{"compound": "Ag2CaSiSe4(100)", "space_group": "I222, No. 23", "system": "14.1 Å film", "method": "HISS", "remark": "doubtful: the cells may differ in a second way, such as a distortion that only some of them made, so their differences needn't come from the stated change", "calculated bandgap [eV]": 1.60}
{"compound": "PdRu3Zr2Si3(010)", "space_group": "Amm2, No. 38", "system": "5.4 Å film", "method": "r2SCAN+D3(BJ)", "calculated bandgap [eV]": 0.00}
{"compound": "NaGeBiTe3(11-20)", "space_group": "P3m1, No. 156", "system": "4.3 Å film", "method": "HISS", "calculated bandgap [eV]": 2.03}
{"compound": "SnGeO3", "space_group": "P21/c, No. 14", "method": "HSE06", "calculated bandgap [eV]": 2.86}
{"compound": "Mg2NF", "space_group": "I41/amd, No. 141", "method": "HSE12s", "calculated bandgap [eV]": 3.79}
{"compound": "Mn6FeCo3Ge6", "space_group": "P312", "method": "r2SCAN", "calculated bandgap [eV]": 0.00}
{"compound": "Ni3Ta2Ge(10-10)", "space_group": "P63/mmc, No. 194", "system": "8.4 Å film", "method": "HSE12", "calculated bandgap [eV]": 0.00}
{"compound": "Y2Sb(110)", "space_group": "Pnma, No. 62", "system": "7.6 Å film", "method": "SOGGA", "calculated bandgap [eV]": 0.00}
{"compound": "Ag2ThNa2Se4(001)", "space_group": "C2/m, No. 12", "system": "13.9 Å film", "method": "vdW-DF2", "calculated bandgap [eV]": 1.20}
{"compound": "monoclinic double perovskite NbInSr2O6(010)", "system": "11.5 Å film", "method": "r2SCAN", "calculated bandgap [eV]": 3.06}
{"compound": "Sn4AuRb3(001)", "space_group": "Pmmn, No. 59", "system": "13.1 Å film", "method": "PBEsol", "calculated bandgap [eV]": 0.00}
{"compound": "Mn3P", "system": "(001) film, about 9 Å thick, with V for the outermost Mn", "method": "PBEsol", "remark": "doubtful", "calculated bandgap [eV]": 0.00}
{"compound": "TeSe", "space_group": "P212121", "system": "(010) surface, 9.9 Å film", "method": "HSE06", "calculated bandgap [eV]": 0.00, "expt.": "bulk Se0.5Te0.5 (alloy, P3121): optical gap = 0.75 eV (approximate, nominal composition, optical absorption)"}
{"compound": "SnCu2Pd2(010)", "space_group": "C2/m, No. 12", "system": "8.0 Å film", "method": "HSE06", "calculated bandgap [eV]": 0.00}
{"compound": "Ga3Nb5(101)", "space_group": "I4/mcm, No. 140", "system": "11.3 Å film", "method": "HSE06", "calculated bandgap [eV]": 0.00, "expt.": "bulk Ga3Nb5 (tetragonal, I4/mcm): band gap = 0 eV (a metal, no gap)"}
{"compound": "Al4Cu3Ni", "space_group": "Cmmm, No. 65", "method": "PBEsol", "calculated bandgap [eV]": 0.00}
{"compound": "Ti4N5(100)", "space_group": "I4/m, No. 87", "system": "9.9 Å film", "method": "r2SCAN", "calculated bandgap [eV]": 0.00}
{"compound": "ordered GeTe0.5S1.5", "space_group": "C2, No. 5", "method": "PBEsol", "calculated bandgap [eV]": 1.28}
{"compound": "InAg2MgBa(100)", "space_group": "I-4m2, No. 119", "system": "6.8 Å film", "method": "HISS", "calculated bandgap [eV]": 0.00}
{"compound": "Ag2SiSe3", "space_group": "Cmc21", "system": "(010) surface, 10.8 Å film", "method": "HSE06", "calculated bandgap [eV]": 2.08}
{"compound": "ilmenite-type SnZnO3(10-11)", "space_group": "R-3, No. 148", "system": "4.4 Å film", "method": "HSE06", "calculated bandgap [eV]": 3.29, "expt.": "bulk SnZnO3 (R-3): optical gap = 3.7 eV (at an unstated temperature, by optical absorption)"}
{"compound": "SnZnSc", "space_group": "Pnma, No. 62", "method": "HSEsol", "calculated bandgap [eV]": 0.00}
{"compound": "ZnSc6Te2(10-10)", "space_group": "P-62m, No. 189", "system": "13.3 Å film", "method": "HISS", "calculated bandgap [eV]": 0.00}
{"compound": "Sb2SSeI2", "space_group": "Pm, No. 6", "system": "free-standing 2D crystal, 2 layers", "method": "rVV10", "calculated bandgap [eV]": 1.05}
{"compound": "NaCuBrI", "space_group": "P3m1", "system": "(11-20) surface, 8.7 Å film", "method": "HSE06", "calculated bandgap [eV]": 3.37}
{"compound": "ordered Hf0.8Zr0.2C(100)", "space_group": "I4/m, No. 87", "system": "14.6 Å film", "method": "HSE06", "calculated bandgap [eV]": 0.00}
{"compound": "NiK3CsO4", "space_group": "Cm, No. 8", "method": "optPBE-vdW", "calculated bandgap [eV]": 0.00}
{"compound": "Ga3InAsSb3(11-20)", "space_group": "R3m, No. 160", "system": "10.8 Å film", "method": "HSE06", "calculated bandgap [eV]": 1.06}
{"compound": "NiKCs2F6(110)", "space_group": "Fm-3m, No. 225", "system": "6.3 Å film", "method": "PBEsol", "calculated bandgap [eV]": 0.53}
{"compound": "WIr3", "space_group": "Pmmn", "system": "(001) surface, 9.6 Å film", "method": "r2SCAN", "calculated bandgap [eV]": 0.00}
{"compound": "AgCu9", "space_group": "Pmmm", "system": "(110) surface, 6.3 Å film", "method": "HSE06", "calculated bandgap [eV]": 0.00}
{"compound": "NaCuTiF6", "space_group": "P312", "method": "PBE0", "calculated bandgap [eV]": 3.44}